{"formula": "Ba2ZrTiO6", "sg": "I4/mmm", "case": "on the lattice of Sr2ZrTiO6", "measured": "unstrained Ba2ZrTiO6 (alloy, Pm-3m): band gap = 3.3 eV (diffuse reflectance)", "xc": "BLYP", "theoretical energy gap [eV]": 2.45}
{"formula": "HfTiW2Si4", "sg": "Pmm2", "xc": "AM05", "theoretical energy gap [eV]": 0.00}
{"formula": "MgZnO2", "sg": "Cm", "measured": "Mg0.5Zn0.5O (alloy): band gap = 4.5 eV (film)", "xc": "PBE0", "theoretical energy gap [eV]": 4.38}
{"formula": "CsCuMoS4", "sg": "F-43m", "xc": "PBE", "theoretical energy gap [eV]": 1.56}
{"formula": "Cu3Al", "sg": "P4/mmm", "case": "-3% uniaxial strain along [001]", "xc": "r2SCAN", "theoretical energy gap [eV]": 0.00}
{"formula": "Al2NP", "sg": "P-6m2", "xc": "HSE06", "theoretical energy gap [eV]": 1.28}
{"formula": "Cu2O", "sg": "Pn-3m", "measured": "band gap = 2.17 eV (cuprite)", "xc": "r2SCAN", "theoretical energy gap [eV]": 0.73}
{"formula": "rutile GeO2", "sg": "P42/mnm", "measured": "band gap = 4.68 eV (rutile, 10 K, optical absorption)", "xc": "PBE+D3", "theoretical energy gap [eV]": 0.71}